Calculated properties

DFT-r2SCAN run on rock-salt CaTe [Fm-3m] finished: volume = 33 Å³/atom; vs lab value: volume 31.93 Å³/atom (diffraction)
revTPSS run on zirconium platinum silicide (ZrPtSi) [F-43m] finished: volume = 19 Å³/atom; vs lab value: ZrPtSi (Pnma): volume 16.17 Å³/atom (295 K, diffraction)
DFT-PBEsol run on TiMoN [R3m] finished: volume = 12 Å³/atom
DFT-PBE run on RuNi [R-3m] finished: volume = 12 Å³/atom
DFT-PBEsol run on TiRu2Al intermetallic [P4/mmm] finished: volume = 14 Å³/atom
DFT-PBE run on ordered Al0.5In0.5N [Cm] finished: volume = 13 Å³/atom
DFT-PBE run on Pt3Cd [Pm-3m] finished: volume = 16 Å³/atom
SevenNet-0 (machine-learned potential) run on gamma-MoC [P-6m2] finished: volume = 11 Å³/atom
PW91 run on CaF2-type PtGa2 finished: volume = 18 Å³/atom; vs lab value: volume 17.21 Å³/atom (diffraction)
optB88-vdW run on rock-salt SrS finished: volume = 28 Å³/atom; vs lab value: volume 27.14 Å³/atom (diffraction)
DFT-r2SCAN run on rock-salt CdO, pressure: 2 GPa finished: volume = 13 Å³/atom; vs lab value: CdO (Fm-3m) at ambient pressure: volume 12.94 Å³/atom (diffraction)
LAK run on cubic InP [F-43m] finished: volume = 27 Å³/atom; vs lab value: volume 25.41 Å³/atom (diffraction)
DFT-PBE run on lanthanum silver antimonide (LaAgSb2) [P4/nmm] finished: volume = 27 Å³/atom
DFT-r2SCAN run on MgCdTe2 [P-4m2] finished: volume = 35 Å³/atom
DFT-PBE run on zinc-blende AlAs [F-43m], +0.75% biaxial strain in the (110) plane finished: volume = 24 Å³/atom; vs lab value: unstrained AlAs (F-43m): volume 22.67 Å³/atom (diffraction)
DFT-PBE run on γ-ZrH finished: volume = 13 Å³/atom; vs lab value: volume 13.01 Å³/atom (diffraction)
optB86b-vdW run on fcc Li finished: volume = 21 Å³/atom; vs lab value: volume 21.35 Å³/atom (diffraction)
DFT-PBE run on wurtzite ZnO [P6_3mc] finished: volume = 12 Å³/atom; vs lab value: volume 11.90 Å³/atom (298 K, diffraction)
DFT-PBEsol run on HfRuTi2N4 [P4mm] finished: volume = 10 Å³/atom
PET-OMat-S+D3(BJ) (machine-learned potential) run on BeZn2S3 [P3m1], +3% biaxial strain in the (10-10) plane finished: volume = 18 Å³/atom
DFT (LDA) run on CsBi2 intermetallic [Fd-3m] finished: volume = 36 Å³/atom
PET-OMAD-S (machine-learned potential) run on L21 TiCu2In finished: volume = 15 Å³/atom; vs lab value: volume 15.05 Å³/atom (diffraction)
PET-OMAD-S (machine-learned potential) run on cubic Ti3Sb finished: volume = 17 Å³/atom; vs lab value: volume 17.76 Å³/atom (diffraction)
rSCAN run on CdZnS2 [P3m1] finished: volume = 22 Å³/atom
DFT-r2SCAN run on wurtzite CdS finished: volume = 25 Å³/atom; vs lab value: volume 25.12 Å³/atom (diffraction)
DFT-PBEsol run on AlB2P2As [I-4m2] finished: volume = 15 Å³/atom
DFT (LDA) run on lithium oxide (Li2O) [Fm-3m], -3% (001) biaxial strain finished: volume = 7 Å³/atom; vs lab value: unstrained Li2O (Fm-3m): volume 8.18 Å³/atom (diffraction)
DFT (LDA) run on rutile RuO2 finished: volume = 10 Å³/atom; vs lab value: volume 10.45 Å³/atom (diffraction)
DFT-PBEsol run on Ti2RuAl [P4/mmm] finished: volume = 15 Å³/atom
revTPSS run on CSi3 [P3m1] finished: volume = 14 Å³/atom
DFT-PBEsol run on antifluorite Rb2Se finished: volume = 42 Å³/atom; vs lab value: volume 42.97 Å³/atom (diffraction)
DFT-PBE run on smithsonite (ZnCO3) [R-3c] finished: volume = 10 Å³/atom; vs lab value: volume 9.39 Å³/atom (diffraction)